SnNiPdTi (F-43m) / LDA / mean atomic volume: 15 Å³ per atom
TlPbGaH6 (P3m1) / PBEsol / mean atomic volume: 13 Å³ per atom
InCu (P63/mmc) / SCAN / mean atomic volume: 18 Å³ per atom
InZnIrZr (F-43m), uniaxial [110] strain of +1% / MS-B86bl / mean atomic volume: 17 Å³ per atom
Ag (Fm-3m), uniaxial [110] strain of -2% / r²SCAN / mean atomic volume: 17 Å³ per atom [observed: unstrained Ag (Fm-3m): volume 16.87 Å³/atom (diffraction)]
AsSe (R-3m) / vdW-DF3-opt2 / mean atomic volume: 22 Å³ per atom [observed: AsSe (P21/c): volume 26.61 Å³/atom (diffraction)]
Nb2TiSrO8 (C2/m) / r²SCAN / mean atomic volume: 16 Å³ per atom
CoSn2 (I4/mcm), +1.2% uniaxial strain along [100] / TM / mean atomic volume: 18 Å³ per atom [observed: unstrained CoSn2 (I4/mcm): volume 18.42 Å³/atom (diffraction)]
BiMoN3 (Cmcm), -3% biaxial strain in the (001) plane / r²SCAN / mean atomic volume: 14 Å³ per atom
In6N5As (P31m) / LDA / mean atomic volume: 17 Å³ per atom
Ni2In3Sn (Fmm2) / r²SCAN / mean atomic volume: 18 Å³ per atom
Cu2TlCsCl4 (I222) / r²SCAN / mean atomic volume: 31 Å³ per atom
RhCo3O8 (R-3m) / rVV10 (remark: doubtful) / mean atomic volume: 11 Å³ per atom
ordered In0.5Al0.5P (P-4m2) / PBEsol+D3(BJ)-ATM+SOC / mean atomic volume: 22 Å³ per atom
BaPtIn5 (P4/mmm) / HSE06 / mean atomic volume: 26 Å³ per atom
Rh3CaSiGe (P-6m2) / AM05 / mean atomic volume: 16 Å³ per atom
ZnCd3CaTe5 (R3m) / SOGGA / mean atomic volume: 34 Å³ per atom
MnV2 (I4/mmm), -1.5% (110) biaxial strain / r2SCAN+rVV10 / mean atomic volume: 12 Å³ per atom
Si4GeSn3 (Pmm2), at 2 GPa / SCAN+rVV10 / mean atomic volume: 24 Å³ per atom
MoPt5 (Cmmm) / HSE06 / mean atomic volume: 15 Å³ per atom
SnHgAg2S2Te2 (Fmm2) / MACE-MPA-0+D3(BJ) (machine-learned potential) / mean atomic volume: 29 Å³ per atom
Cd2ZnS3 (P-3m1) / LDA / mean atomic volume: 18 Å³ per atom
delafossite AlAgO2 (R-3m), at 3 GPa / HSE06 / mean atomic volume: 11 Å³ per atom [observed: AlAgO2 (P63/mmc) at ambient pressure: volume 11.09 Å³/atom (diffraction)]
SbGa3Se4S2 (Cm) / HSE06 / mean atomic volume: 27 Å³ per atom
NiScAs (F-43m) / AM05 / mean atomic volume: 16 Å³ per atom
cubic InN / optB88-vdW / mean atomic volume: 16 Å³ per atom [observed: InN (P63mc): volume 15.39 Å³/atom (diffraction)]
MoTiSi2C4 (P3m1) / PBEsol / mean atomic volume: 12 Å³ per atom
RuAl5 (Pmmm) / HSE06 / mean atomic volume: 15 Å³ per atom
γ-TiAl (P4/mmm), -3% uniaxial strain along [001] / r2SCAN+rVV10 / mean atomic volume: 16 Å³ per atom
InCu3O2 (R-3m) / PBEsol / mean atomic volume: 15 Å³ per atom
YSi2 (P6/mmm) / PBEsol / mean atomic volume: 19 Å³ per atom [observed: volume 17.53 Å³/atom (diffraction)]
CrTi4 (I4/m) / SevenNet-l3i5 (machine-learned potential) / mean atomic volume: 16 Å³ per atom